Experiment gives ZnGa2GeN4 (alloy, P63mc) a band gap of 3.02 eV. HSE06 predicts that ZnGa<sub>2</sub>GeN<sub>4</sub> (Pmn2<sub>1</sub>) has a calculated energy gap of 3.23 eV.

r²SCAN predicts that YCu<sub>2</sub>Zn<sub>9</sub> (I4<sub>1</sub>/amd) has a K<sub>0</sub> of 106 GPa.

RPBE gives the (001) Hf<sub>2</sub>SiAs<sub>3</sub> surface (P-4m2) an adsorption energy of CO calculated with the RPBE functional of -0.34 eV.

r²SCAN+rVV10 predicts that AgCrP<sub>2</sub>Se<sub>6</sub> (C2) has an exfoliation energy per unit area of 16.6 meV/Å^2.

r²SCAN+rVV10 gives beta-CsBiS<sub>2</sub> (P2<sub>1</sub>/c) a volume of 33.2 Å^3/atom.

r²SCAN+rVV10 gives the (100) surface of DyVO4 (I41/amd) (remark: 4f levels left out) an E<sub>vac</sub> − E<sub>CBM</sub> (semilocal DFT) of 4.68 eV and a semi-local DFT ionization potential (IP) of 8.02 eV.

r²SCAN gives the (201) CeNiRu<sub>2</sub>B<sub>2</sub> surface (Cmmm) (remark: on (201), O next to Ce and Ru, H to Ru) a r2SCAN H<sub>2</sub>O* dissociation barrier of 0.28 eV and a transition-state energy E<sub>TS</sub> for dissociative adsorption of H<sub>2</sub>O (r²SCAN) of -0.604 eV.

r²SCAN gives W3NiB3 (Cmcm) a formation energy from the elements of -0.44 eV atom⁻¹.

r²SCAN gives Mg<sub>2</sub>SiSe<sub>4</sub> (Pnma) an ion-clamped dielectric constant (r²SCAN) of 5.48.

r²SCAN gives the (011) SrMgAs<sub>2</sub>O<sub>7</sub> surface (P2<sub>1</sub>/c) a surface energy of 0.82 J/m2.

the study of doping limits (r²SCAN+rVV10, against HSE06's band edges) gives In<sub>2</sub>ThSe<sub>3</sub> (P2<sub>1</sub>/m) a p-type pinning level E<sub>pin</sub> − E<sub>VBM</sub> of 0.05 eV.

r²SCAN+U predicts that Mo<sub>4</sub>O<sub>11</sub> (Pc) has a density of 4.03 g cm⁻³ and a decomposition energy ΔE<sub>d</sub> (compound minus competing phases) of 4 meV/atom.